Calculated properties

When Br₃Cl₂F₃ [P1] is calculated with DD-r²SCANH with spin-orbit coupling, the calculated electronic band gap is 4.18 eV.
When rubidium thallium aluminum telluride (RbTlAl₂Te₄) [I422] is calculated with r²SCAN+rVV10, the ΔE_f is -0.75 eV per atom.
We ran r2SCAN on Ca(SCN)2 [C2/m] and found that its static relative permittivity is 15.1.
When rock-salt SnSb [Fm-3m] is calculated with r²SCAN+rVV10, the volumetric mass density is 7.02 g/cm³, the E_hull (compound itself excluded from the hull) is 6 meV per atom, the cohesive energy per atom is 3.14 eV per atom and the DOS(E_F) is 0.37 per eV per atom. Experiment gives it a density of 6.94 g/cm³ (B1).
When barite-type ClO₄Rb is calculated with r2SCAN, the volumetric mass density is 3.07 g/cm³, the E_hull (compound itself excluded from the hull) is 18 meV per atom and the cohesive energy per atom is 2.98 eV per atom. Experimentally, it has a density of 3.04 g/cm³ (298 K).
We ran r²SCAN+rVV10 on Br₄ClO₃Y [P1̄] and found that its static relative permittivity is 11.9.
When cubic F₃PbRb is calculated with r²SCAN, of the electrons alone, the refractive index anisotropy (Δn) is 0.000 and the refractive index is 1.649.
We ran r²SCAN+rVV10 on As₃ISn₄ [R3̄m] and found that its magnetic moment per atom is 0.00 μB/atom.
When BaMn2Sb2 [I4/mmm] is calculated with HSE06, the calculated lowest direct bandgap is 1.16 eV. When it is measured, the band gap is 0.41 eV (tetragonal ThCr2Si2-type, four-probe electrical resistivity).
When W2MnB2 [P4/mbm] is calculated with r2SCAN, the ΔE_f is -0.43 eV per atom.
We ran r2SCAN on aluminum titanium tantalum oxide (AlTiTaO₆) [P4̄2₁m] and found that its magnetic moment per atom is 0.00 μB/atom.
We ran HSE06 on ClGaTe [P6₃mc] and found that its calculated electronic band gap is 2.49 eV.
When F₃H₆InN₂ [C2/m] is calculated with HSE06+D3, the calculated electronic band gap is 6.21 eV.
We ran HSE06 on lithium gold oxide (Li₃AuO) [Pm3̄m] and found that its calculated electronic band gap is 1.09 eV.
We ran r2SCAN on intermetallic NaPd₃ [R3̄m] and found that its ΔE_f is -0.07 eV per atom.
We ran r2SCAN on Cl₂Li₅N [R3̄m] and found that its static relative permittivity is 9.9.
When GeHfTe [P4/nmm] is calculated with r²SCAN+D4, the volumetric mass density is 9.03 g/cm³, the E_hull (compound itself excluded from the hull) is -30 meV per atom and the DOS(E_F) is 0.20 per eV per atom. When GeHfTe (P4/nmm) is measured, the density is 9.88 g/cm³ (tetragonal, X-ray density).
We ran r2SCAN on lithium lanthanum titanium oxide (LiLaTi₂O₆) [C2/m] and found that its ΔE_f is -3.29 eV per atom.
When ClSSc [Pmmn] is calculated with r²SCAN+rVV10 (remark: or more), the hole effective mass in the heaviest direction is 50 m_e.
When potassium magnesium beryllium fluoride (K₂MgBeF₆) [Fm3̄m] is calculated with r2SCAN, the static relative permittivity is 12.2.
When O₂Te [P2₁/c] is calculated with rev-vdW-DF2, the ΔE_f is -1.10 eV per atom. In the lab, O2Te (P41212) shows a formation enthalpy of -322.6 kJ/mol (298 K).
We ran r²SCAN with the coupling to phonons on intermetallic LaAgCd [P6̄2m] and found that its electronic heat capacity coefficient γ_el (r2SCAN functional) is 14.01 mJ/(mol K²).
We ran r2SCAN on Cl₄Cs₂SZr [P4/mmm] (remark: without LO-TO splitting) and found that its highest phonon wavenumber at q = 0 (without LO–TO splitting) is 281 cm-1.
When CsRh3Bi5 [P6/mmm] is calculated with r2SCAN (remark: the magnetic order is undecided), the magnetic moment per atom is 0.05 μB/atom.